HfTa₃Ga₂ intermetallic (Fmm2), (100) surface by r2SCAN => work function 4.6 eV
Mn₂Ir intermetallic (Cmcm), (131) surface by r2SCAN => surface energy 2.0 J/m2
FeN (iron mononitride) (F4̄3m) by r2SCAN => bulk modulus 168 GPa; vs experiment: FeN (P63/mmc): bulk modulus = 185 GPa (single crystal, single-crystal synchrotron XRD in a diamond anvil cell)
h-gallium telluride by HSE06+D3 => calculated least direct gap 1.46 eV, calculated band gap with spin-orbit coupling 0.48 eV, density 5.69 g/cm³, energy above competing phases 7 meV/atom; vs experiment: GaTe (P63/mmc): smallest direct gap = 1.45 eV (film, optical transmission); GaTe (monoclinic, C2/m): density = 5.44 g/cm³
CdSb2O6 (P42/mnm) by HSE06 => calculated band gap 2.0 eV; vs experiment: CdSb2O6 (P-31m): optical gap = 3.48 eV (at an unstated temperature, from a diffuse-reflectance Tauc plot, on a powder)
platinum germanide (Pt₇Ge) (Fm3̄m) by r2SCAN => shear modulus 46 GPa, Young's modulus 129 GPa
MgGa₂Al intermetallic (Pnma) by PBEsol => bulk modulus 63 GPa
Cu₂GeS₃ (copper germanium sulfide) (Imm2) by r2SCAN => bulk modulus 82 GPa
rubidium magnesium iodide (Rb₂MgI₄) (I4/mmm) by r2SCAN+rVV10 => density 3.92 g/cm³, energy above competing phases 38 meV/atom, cohesive energy 2.80 eV/atom
W₂Al intermetallic (I4/mcm), treated as non-magnetic by r2SCAN => volume 15 Å³/atom
MnCo₈ intermetallic (I4/mmm), dilute V dopant by r2SCAN => heat of solution of V -0.22 eV, heat of solution of V at saturation 0.18 eV, change of volume by one atom of V -0.5 Å³
HfPt4Zn3 (Pmma) by r2SCAN => adsorption energy of H by r2SCAN -0.33 eV, adsorption energy of OOH by r2SCAN 2.032 eV, adsorption energy of H less that of OOH by r2SCAN -2.36 eV
Ga2AlAsTe3 (Cm) by HSE06 => calculated band gap 0.8 eV
strontium calcium germanide (SrCaGe) (P4/nmm), (100) surface by r2SCAN => surface energy 0.6 J/m2
indium zirconium nitride (InZr₃N₂) (P6₃/mmc), (202̄1) surface by PBEsol => surface energy 1.7 J/m2
AgPd3S4 (P42/m) by r2SCAN => formation energy -0.4 eV/atom